Q: What does r²SCAN+U give for o-LiMnO₂ (remark: without LO-TO splitting)?
A: The top zone-centre optical mode is 658 1/cm.
When it is measured, the highest zone-centre phonon is 657 cm⁻¹ (powder, Raman).

Task: estimate the r2SCAN result for CaTaO₂N (P2₁/c, #14) (remark: has imaginary modes; without LO-TO splitting).
Answer: top zone-centre optical mode 928 1/cm

Task: estimate the r2SCAN result for TiCoGe (P6̄2m, #189) (remark: has imaginary modes; without LO-TO splitting).
Answer: top zone-centre optical mode 310 1/cm

Q: What does r²SCAN+rVV10 give for Sb₃O₂F₅ (P2/c, #13) (remark: has imaginary modes; without LO-TO splitting)?
A: The top zone-centre optical mode is 732 1/cm.

Task: estimate the r2SCAN result for CuInO(PO₄) (Pnma, #62) (remark: without LO-TO splitting).
Answer: top zone-centre optical mode 1141 1/cm

Q: What does r²SCAN+U give for Sr₂CrWO₆ (I4/mmm, #139) (remark: has imaginary modes; without LO-TO splitting)?
A: The top zone-centre optical mode is 871 1/cm.

Task: estimate the r²SCAN+U result for Pr₂NiO₄ (P4₂/ncm, #138) (remark: without LO-TO splitting).
Answer: top zone-centre optical mode 704 1/cm

Q: What does r²SCAN+U give for olivine-type LiCoAsO₄ (remark: without LO-TO splitting)?
A: The top zone-centre optical mode is 883 1/cm.

Task: estimate the r²SCAN+U result for NiV2Te2O10 (P-1) (remark: without LO-TO splitting).
Answer: top zone-centre optical mode 901 1/cm

Task: estimate the r2SCAN result for Mg₃MoN₄ (Pmn2₁, #31) (remark: without LO-TO splitting).
Answer: top zone-centre optical mode 882 1/cm

Q: What does r²SCAN+rVV10 give for SnSb₂Te₄ (R3̄m, #166) (remark: without LO-TO splitting)?
A: The top zone-centre optical mode is 166 1/cm.
As measured, it has a highest zone-centre phonon of 162.4 cm⁻¹ (rhombohedral septuple-layer, single crystal, 300 K, Raman).

Q: What does r2SCAN give for SrAg₂SiSeS₃ (P1, #1) (remark: without LO-TO splitting)?
A: The top zone-centre optical mode is 512 1/cm.